Calculated properties

Sb₄AsTe₄Br, 2D sheet by r2SCAN meta-GGA (remark: doubtful) -> E_vac − E_VBM 5.4 eV
orthorhombic TiZrS₄ (Pmmn), Fe-for-Ti substitution, 1 in 4 by GGA-PBE -> a 3.541 Å, b 4.988 Å, lattice parameter c 17.17 Å, average distance from the dopant site to its 6 nearest neighbors 2.402 Å, volume change per atom -0.917 %
wurtzite BAs by GGA-PBE -> a 3.389 Å, lattice parameter c 5.608 Å
Mg2OsH6 (Fm-3m), (111) surface, 7.6 Å film by HSE06@PBE -> E_vac − E_VBM 5.9 eV
tetragonal Ga₉RbCs₂ (I4̄m2) by PET-OMat-S (machine-learned potential) -> V/N 27 Å^3/atom
trigonal NbTi₂CN₂ (P3m1), neutral Nb vacancy, 24-atom cell by GGA-PBE -> average outward relaxation of the first-neighbor shell around the defect 0.037 Å, largest displacement of a host atom 0.109 Å
hexagonal CuBi (P6₃/mmc), (112̄0) face, 4.4 Å film by r2SCAN meta-GGA -> workfunction 4.1 eV
GaBSb2 (P3m1), (11-20) surface, 4.0 Å film by optB88-vdW -> E_vac − E_VBM 5.2 eV
monoclinic AlInO₃ (Cm) by GGA-PBE (remark: doubtful) -> directionally averaged hole effective mass (harmonic mean) 2.871 mₑ
Ba2TiRuO6 (P4/mmm), H substituting for O (next to 1 Ru and 1 Ti), 16.7% H by GGA-PBEsol (remark: doubtful) -> lattice parameter c 8.038 Å, average distance from the dopant site to its 2 nearest neighbors 1.974 Å, volume change per atom 1.708 %
monoclinic Al₃AsSb₂ (Cm), neutral antisite Al on the As sublattice, 30-atom cell, from the pure elements by MACE-MPA-0 (machine-learned potential) -> E_f 2.2 eV
trigonal TlAlPt₄P₃I₃ (P3m1) by r2SCAN meta-GGA (remark: doubtful: it includes the strain energy of another functional's geometry) -> E_f -0.3 eV atom⁻¹
rhombohedral Al₄P₂AsSb (R3m), (112̄0) face, 8.1 Å film by GGA-PBE -> average nearest-neighbour interatomic distance 2.421 Å, separation of the film's two opposite outermost atomic planes 7.396 Å, shortest nearest-neighbor distance 2.334 Å
alpha-cristobalite GeO₂, (001) face, 10.8 Å film by GGA-PBEsol -> E_vac − E_VBM 8.1 eV
ZnTe (F-43m) by AM05 -> computed widest band gap in the vicinity of the Fermi level 1.202 eV, computed HOMO-LUMO energy gap ΔE_HL 1.202 eV [measured: band gap = 2.26 eV]
tetragonal Pd₂CaP₂ (I4/mmm), neutral Pd vacancy, 25-atom cell by r2SCAN meta-GGA -> average outward relaxation of the first-neighbor shell around the defect -0.019 Å, largest displacement of a host atom 0.073 Å
delta-TiH₂ (Fm3̄m) by r2SCAN+rVV10 -> D(E) averaged from about 0.4 eV below to about 0.4 eV above E_F 0.450 states/eV per atom
InTi₃, (0001) slab, about 7 Å thick by GGA-PBEsol -> workfunction 4.3 eV
2H-SiC (P6₃mc), Sb-for-C substitution, 1 in 24 by r2SCAN meta-GGA (remark: doubtful) -> substitution energy E_sub 8.5 eV
cuprite Cu₂O, (111) face, 9.8 Å film by GGA-PBEsol -> E_vac − E_VBM 4.9 eV [measured: ionisation energy = 5.62 eV (cuprite, simple cubic, (111) face, 300 K, photoemission with 6 eV laser light)]
1T-HfS₂ by GGA-PBE (remark: doubtful: it includes the strain energy of another functional's geometry) -> E_f -1.6 eV atom⁻¹
t-Bi₂Pt, (101̄0) face, 11.6 Å film by GGA-PBE -> average nearest-neighbour interatomic distance 2.761 Å, separation of the film's two opposite outermost atomic planes 10.86 Å, shortest nearest-neighbor distance 2.735 Å
tetragonal Co₆TiMgC₂ (P4/mmm) by GGA-PBEsol -> D(E) averaged from about 0.4 eV below to about 0.4 eV above E_F 0.625 states/eV per atom
NbMo2 (Fmmm) by PET-MAD-S 1.6 (machine-learned potential) -> bulk modulus B_0 160 GPa